CdCr2GeO6 in R3, lattice fixed to that of CdCr2SnO6 by SevenNet-0 (machine-learned potential) -> bulk modulus B 124 GPa
MgHgGe2As4 in I-4 by DFT-PBEsol -> bulk modulus B 59 GPa
C4CrHfZr2 in C2/m by MACE-MPA-0 (machine-learned potential) -> bulk modulus B 218 GPa
Ge2Li2Se3 in C2/m by DFT-PBEsol -> bulk modulus B 26 GPa
As2Ga4NP in P-4m2 by PET-MAD-S 1.6 (machine-learned potential) -> bulk modulus B 87 GPa
MgO8S2Sr in R-3 by DFT-PBEsol -> bulk modulus B 61 GPa
CInZr2 MAX phase in P6_3/mmc by hybrid DFT (HSE06) -> bulk modulus B 129 GPa [measured: bulk modulus = 127 GPa (211 MAX phase, hexagonal, powder, high-pressure XRD in DAC)]
CoNi2Ag3Pt6 in Pm by EAM (force field) -> bulk modulus B 193 GPa
C2SeSn4Te in P-6m2 by DFT (r2SCAN) -> bulk modulus B 82 GPa
Cd2Hg2SSe3 in P3m1 by DFT (r2SCAN) -> bulk modulus B 52 GPa
TaW7 in P4/mmm by GFN1-xTB (tight binding) -> bulk modulus B 323 GPa
Ca3Cu2Hg2P4 in P-3m1 by PET-OMAD-S (machine-learned potential) -> bulk modulus B 65 GPa
TiNi2Au in P4/mmm by SevenNet-0 (machine-learned potential) -> bulk modulus B 152 GPa
Fe4RhTi5 in P4/mmm by DFT (r2SCAN) (remark: doubtful) -> bulk modulus B 62 GPa
Ga3Ti in Pm-3m by DFT-PBEsol -> bulk modulus B 105 GPa
AuMgZr in P4/nmm by EAM (force field) -> bulk modulus B 72 GPa
Cd3STe4Zn2 in R3m by Stillinger-Weber (force field) -> bulk modulus B 50 GPa
CoRu in Pmma by PET-OMat-S (machine-learned potential) -> bulk modulus B 229 GPa
CoRu9 in P-6m2 by PET-OMat-S (machine-learned potential) -> bulk modulus B 277 GPa
CoFe3Pd2 in C2/m by DFT-PBEsol -> bulk modulus B 200 GPa
MoNbTi6 in P4/mmm by SevenNet-l3i5 (machine-learned potential) -> bulk modulus B 137 GPa
CCaRu in P4/nmm by PET-OMat-S (machine-learned potential) -> bulk modulus B 55 GPa
Fe3Mn2Pt5 in P4/mmm by DFT (r2SCAN) (remark: not the ground state) -> bulk modulus B 200 GPa
C15 Pt2Pu by SOGGA -> bulk modulus B 200 GPa
Al4Co2Cu in R-3m by SevenNet-0 (machine-learned potential) -> bulk modulus B 133 GPa
CoCu2GeTe4 in I-42m by PET-OMat-S (machine-learned potential) (remark: not the ground state) -> bulk modulus B 37 GPa
O8Pb2Ti3 in C2/m by SevenNet-l3i5 (machine-learned potential) -> bulk modulus B 78 GPa
NiPt7Sn in Imm2 by MACE-MPA-0 (machine-learned potential) -> bulk modulus B 219 GPa
CoNb2Sb in P2_1/m by DFT (r2SCAN) -> bulk modulus B 148 GPa
Ca2Pt2Hg in Immm by hybrid DFT (HSE06) -> bulk modulus B 79 GPa
CdHg2S5Zn2 in R3m by DFT (r2SCAN) -> bulk modulus B 64 GPa
Mg2S2SeZn in C2 by PET-OMAD-S (machine-learned potential) -> bulk modulus B 69 GPa